{"compound": "Y2SiGe", "space_group": "Amm2", "method": "WC", "V/N [Å³ per atom]": 21.6}
{"compound": "HfZr2S5Te", "space_group": "P1", "system": "(001) in-plane biaxial strain of +2%", "method": "HSE06+D3", "remark": "doubtful", "average electron effective mass [m_e]": 0.71}
{"compound": "Ba2BiAsO6", "space_group": "Fm-3m", "method": "LDA", "remark": "doubtful", "harmonic average of the effective mass of holes over crystal directions [m_e]": 0.763}
{"compound": "Y4Co3Zn", "space_group": "Pmm2", "system": "(010) in-plane biaxial strain of +0.5%", "method": "r²SCAN", "remark": "doubtful: it relaxed to a cell whose proportions differ from the given one's by over 8%", "V/N [Å³ per atom]": 21.8}
{"compound": "La2TaNbO8", "space_group": "P2", "system": "under +1.5% shear between [100] and [010]", "method": "GW (G₀W₀@r²SCAN)", "theoretical direct gap E_g,dir [eV]": 5.636}
{"compound": "indium antimonate", "space_group": "Cmcm", "method": "r²SCAN", "Debye temperature from elastic constants [K]": 300.7}
{"compound": "C23H25NO4", "space_group": "P-1", "system": "at 2 GPa", "method": "r²SCAN+D3(BJ)", "theoretical direct gap E_g,dir [eV]": 2.016}
{"compound": "magnesium sulphide", "space_group": "P3m1", "method": "PET-OMAD-S (machine-learned potential)", "E_f [eV atom⁻¹]": -1.42, "measured": "MgS (Fm-3m): formation enthalpy = -346 kJ/mol (298.15 K)"}
{"compound": "hexagonal La2O3", "space_group": "P-3m1", "system": "-2% uniaxial strain along [11-20]", "method": "WC", "remark": "doubtful", "average electron effective mass [m_e]": 1.34}
{"compound": "tribromofluoromethane", "space_group": "Pnma", "method": "r²SCAN+D3(BJ)", "lowest Γ-point phonon frequency excluding acoustic modes (imaginary reported as negative) [1/cm]": 13.95}
{"compound": "KSeO4", "space_group": "P-1", "method": "MACE-MPA-0+D3(BJ) (machine-learned potential)", "lowest Γ-point phonon frequency excluding acoustic modes (imaginary reported as negative) [1/cm]": 51.37}
{"compound": "LaNi4Al", "space_group": "Cmmm", "method": "r²SCAN", "density ρ [g/cm3]": 7.584, "mean nearest-neighbor separation [Å]": 2.525, "lattice parameter along the a axis [Å]": 5.158, "lattice constant b [Å]": 8.450, "lattice parameter c [Å]": 4.026, "average Al-site bond length (8 nearest neighbors) [Å]": 2.471}
{"compound": "CsRbAgBi", "space_group": "Ama2", "method": "HSE06", "theoretical bandgap [eV]": 1.23}
{"compound": "Ti2Pt3S3Se7", "space_group": "P3m1", "system": "at 1 GPa", "method": "HSE06+D3(BJ)", "DOS near E_F (about ±0.4 eV) [states/eV per atom]": 0.123}
{"compound": "alpha-NbO2", "space_group": "I41/a", "system": "+3.6% shear strain between [001] and [110]", "method": "MACE-MPA-0 (machine-learned potential)", "remark": "without LO-TO splitting", "highest Γ-point phonon frequency [1/cm]": 628}
{"compound": "Y2Ni2CGe2", "space_group": "C2/m", "system": "at 8 GPa", "method": "r²SCAN", "distance from Ge to its farthest first-shell neighbor [Å]": 2.388, "change in cell volume [%]": -5.846}
{"compound": "CaAsP2", "space_group": "P-1", "method": "PBEsol", "remark": "doubtful: it relaxed to a cell whose proportions differ from the given one's by over 8%", "theoretical bandgap [eV]": 0.22}
{"compound": "KCO2H", "space_group": "Cmcm", "system": "(100) in-plane biaxial strain of -2%", "method": "optPBE-vdW", "E(ε) − E(0) [meV per atom]": 1.640, "direction-averaged in-plane stress σ_ip (positive for tension) [GPa]": -0.698}
{"compound": "AlBN2", "space_group": "Pmma", "method": "rev-vdW-DF2", "V/N [Å³ per atom]": 11.7}
{"compound": "CaPAsO6", "space_group": "P312", "system": "on the lattice of CaSbAsO6", "method": "revTPSS", "remark": "doubtful", "harmonic average of the effective mass of holes over crystal directions [m_e]": 4.389}
{"compound": "YAgO2", "space_group": "P63/mmc", "method": "PBEsol", "V/N [Å³ per atom]": 16.1}
{"compound": "Fe6BSi2", "space_group": "P-62m", "system": "(0001) in-plane biaxial strain of +1.5%", "method": "r²SCAN", "V/N [Å³ per atom]": 10.8}
{"compound": "TiZr2C2", "space_group": "Immm", "system": "(001) in-plane biaxial strain of +2%", "method": "HSE06", "theoretical bandgap [eV]": 0.00}
{"compound": "AlB3NP3", "space_group": "Pm", "method": "MACE-MPA-0 (machine-learned potential)", "Debye temperature from elastic constants [K]": 696.5}
{"compound": "NiCrSb2", "space_group": "P63/mmc", "system": "on the lattice of NiWSb2", "method": "SCAN", "DOS near E_F (about ±0.2 eV) [states/eV per atom]": 0.534, "spin polarisation in the vicinity of the Fermi level [%]": -19.32, "maximum atom-resolved spin moment [Bohr magnetons]": 3.482}
{"compound": "Rb3CrTe4", "space_group": "I-43m", "method": "PBEsol", "density ρ [g/cm3]": 4.310, "mean nearest-neighbor separation [Å]": 2.858, "lattice parameter along the a axis [Å]": 8.577, "mean radius of the first coordination shell around the tellurium site [Å]": 2.472}
{"compound": "C12H30I4N2", "space_group": "C2/m", "method": "r²SCAN", "lowest Γ-point phonon frequency excluding acoustic modes (imaginary reported as negative) [1/cm]": 25.97, "mean electronic dielectric constant ε_∞": 3.174, "zero-frequency electronic refractive index (directional average)": 1.782}
{"compound": "TaRuCoAl", "space_group": "Pmmm", "system": "in the TaRuCoCu lattice", "method": "HSE06", "theoretical bandgap [eV]": 0.00}
{"compound": "Ni7Ge", "space_group": "Fm-3m", "method": "PBEsol", "V/N [Å³ per atom]": 10.7}
{"compound": "InS", "space_group": "P63/mmc", "method": "LDA", "theoretical direct gap E_g,dir [eV]": 0.698, "measured": "InS (orthorhombic, Pnnm): smallest direct gap = 2.58 eV (single crystal, 10 K, optical absorption)"}
{"compound": "Ag2ZnAlTe4", "space_group": "Fmm2", "method": "PBEsol", "V/N [Å³ per atom]": 29.3}
{"compound": "dicobalt phosphide", "space_group": "Fm-3m", "method": "HSE12", "theoretical bandgap [eV]": 0.00}